Calculated properties

cubic calcium difluoride, (311)-oriented surface, 6.5 Å thin film by DFT (r2SCAN) -> valence band maximum below the vacuum level 8.37 eV; vs observed: CaF2 (Fm-3m): ionisation energy = 11.96 eV (printed as work function, counted from valence band top)
barite-type TlO4Cl by DFT (PBEsol) -> volume per atom 16.7 Å³ per atom; vs observed: volume = 17.02 Å³/atom (diffraction)
Ca2ScOsO6 (P21/c), (010) surface, 5.6 Å film by HISS (remark: not the ground state) -> CBM depth below vacuum 2.92 eV
rhombohedral graphite (C) (R-3m), Ge substituting for C, 1 in 64 by vdW-DF3-opt1 -> calculated E_LUMO − E_HOMO 0.087 eV
Mg2FeH6 (dimagnesium iron hexahydride) (Fm-3m), neutral Fe vacancy, 36-atom supercell by DFT (r2SCAN) -> average nearest-neighbor outward relaxation at the defect site -0.138 Å, displacement d_max of the most displaced host atom 0.138 Å
CrWN2 (R3m), (11-20) surface, 4.3 Å film by vdW-DF-cx (remark: not the ground state) -> mean density of states in a window of roughly ±0.2 eV centred on E_F 0.796 states/eV per atom, degree of spin polarisation around E_F -8.47 %, maximum spin magnetic moment on a single atom 3.104 μ_B
Sr2Ta2O7 (C2/m) by HSE12s+SOC (remark: doubtful) -> harmonic mean of the directional hole effective masses 1.784 mₑ
NbTiSi (Ima2) by HSE12 (remark: doubtful: it includes the strain energy of another functional's geometry) -> mixing enthalpy with respect to I4/mcm Ti2Si and I4/mcm Nb2Si -23.87 meV atom⁻¹